SevenNet-l3i5 (machine-learned potential) run on tetragonal ordered In0.5Al0.5Ni (P4/mmm) (remark: without LO-TO splitting) finished: highest-frequency Γ mode without LO–TO splitting = 250 cm-1
DFT-LDA run on monoclinic AsF4Rb (C2) (remark: doubtful: it includes the strain energy of another functional's geometry) finished: heat of formation = -2.6 eV atom⁻¹
WC run on hexagonal Al3NiPtZnZr3 (P-6) finished: N(E) within ~0.2 eV of E_F = 0.436 states/eV per atom
MACE-MPA-0 (machine-learned potential) run on orthorhombic CoGaGe (Pnma), (001) in-plane biaxial strain of -0.75% finished: V/N = 15 Å3/atom
TASK run on rhombohedral FeI3 (ferric iodide) (R-3) finished: net magnetization = 1.2 μ_B/atom
AM05 run on tetragonal CuMg5Rh (P4/mmm), keeping the Mg5RhAg lattice finished: single-crystal elastic constant C33 = 59.51 GPa, single-crystal elastic constant C44 = 33.59 GPa, polycrystalline Poisson's ratio ν (Hill average) = 0.286, longitudinal sound speed in the polycrystalline material = 4.906 km s⁻¹, transverse acoustic velocity v_T in polycrystalline form = 2.686 km s⁻¹, Debye temperature (elastic) = 330.1 K
mBEEF run on hexagonal AgHf3Sb2Zr3 (P-62m) finished: V/N = 21 Å3/atom
HSE06 hybrid DFT run on rhombohedral Ta2V3W (R-3m) finished: V/N = 15 Å3/atom
v2-sregTM run on CuSn3O4 (P4mm) finished: N(E) within ~0.4 eV of E_F = 0.193 states/eV per atom
DD-PBE0 run on triclinic C18H10Cl2O2S2 (P-1), +1.5% strain along the [100] axis, no transverse cell relaxation finished: calculated bandgap energy = 3.0 eV; vs observed: unstrained C18H10Cl2O2S2 (P-1): optical gap 2.08 eV (295 K, optical spectroscopy)
r2SCAN meta-GGA run on rhombohedral Co2RuSi4 (R-3m) finished: N(E) within ~0.2 eV of E_F = 0.479 states/eV per atom
B3LYP run on monoclinic C6H8O2 (C2/c), at 2 gigapascals finished: calculated bandgap energy = 3.7 eV
LMBJ run on triclinic Ta2O5 (tantala) (P-1), keeping the V2O5 lattice finished: electron band mass = 1.80 m₀
N12 run on NiGeO3 (R-3), R-3 order with 62% unlike pairs (remark: not the ground state; doubtful: it includes the strain energy of another functional's geometry) finished: E − E(R-3 order, 25% unlike pairs) = 128.3 meV/atom
r2SCAN+D3(BJ) run on trigonal Pt3S6Se4Ta2 (P3m1) finished: heat of formation = -0.7 eV atom⁻¹
HSE06 hybrid DFT run on HfSiO4 (Cmmm) finished: calculated lowest direct bandgap = 3.567 eV, VRH shear modulus G = 148.2 GPa, Young's modulus E in the Hill approximation = 376.6 GPa, polycrystalline Poisson's ratio ν (Hill average) = 0.271, longitudinal sound speed in the polycrystalline material = 7.947 km s⁻¹, transverse acoustic velocity v_T in polycrystalline form = 4.455 km s⁻¹; vs observed: HfSiO4 (I41/amd): Young's modulus 297 GPa (powder, nanoindentation)
rev-vdW-DF2 run on trigonal FeGa2S4 (iron thiogallate) (P-3m1), AFM, alternating (10-10) planes finished: net magnetization = 0.0 μ_B/atom
r2SCAN meta-GGA run on orthorhombic BaMg2O3 (Immm) finished: calculated lowest direct bandgap = 4.036 eV
GGA-PBEsol run on rhombohedral AgCu3S2 (R-3m) finished: V/N = 15 Å3/atom
SOGGA run on rhombohedral FSSm (R-3m) (remark: doubtful: it includes the strain energy of another functional's geometry) finished: heat of formation = -2.6 eV atom⁻¹
r2SCAN meta-GGA run on Zr2Ti3Si4 (P21/c) finished: V/N = 16 Å3/atom
LAK run on cubic O6RuSr2Ti (Fm-3m) finished: N(E) within ~0.2 eV of E_F = 0.237 states/eV per atom, spin polarisation near the Fermi level = -100 %, maximum local spin moment = 1.490 μ_B
r2SCAN+rVV10 run on CdSn3O4 (P4mm) finished: calculated bandgap energy = 0.0 eV
vdW-DF3-opt1 run on orthorhombic Cs3O2S2Ta (Imm2) (remark: doubtful) finished: hole eff. mass (directional harmonic avg.) = 2.818 m₀
HSE06+D3(BJ) run on HI3 (P21/m) finished: calculated lowest direct bandgap = 1.277 eV, median energy of optical excitations = 4.639 eV
GGA-PBEsol run on orthorhombic ordered PbGe0.75Sn0.25 (Cmm2), (100) in-plane biaxial strain of +2% finished: V/N = 33 Å3/atom
PBEsol+DMFT run on tetragonal C4Fe8Ga (I4/m) finished: maximum long-time d-shell magnetic moment in the paramagnetic phase = 0.960 μ_B, largest instantaneous d-shell moment m_inst = 1.966 μ_B, mass enhancement m*/m = 2.152
TASK run on rhombohedral HgPSb (R3m) finished: calculated bandgap energy = 0.0 eV
GGA-PBEsol run on Ru2Co2Ag (I4mm), on the lattice of Ru2Co2Cu finished: N(E) within ~0.2 eV of E_F = 1.230 states/eV per atom, spin polarisation near the Fermi level = 4.51 %, VRH shear modulus G = 150.3 GPa, Young's modulus E in the Hill approximation = 394.8 GPa, single-crystal elastic constant C11 = 568.0 GPa, single-crystal elastic constant C12 = 192.7 GPa
Stillinger-Weber (force field) run on Cd2ZnSe2Te (P3m1) finished: V/N = 28 Å3/atom
DD-r2SCANH run on monoclinic BeCuGaS3 (Cc) finished: calculated bandgap energy = 3.1 eV
r2SCAN meta-GGA run on cubic ordered Sr0.25Ca0.75Po (Pm-3m) finished: electron band mass = 0.36 m₀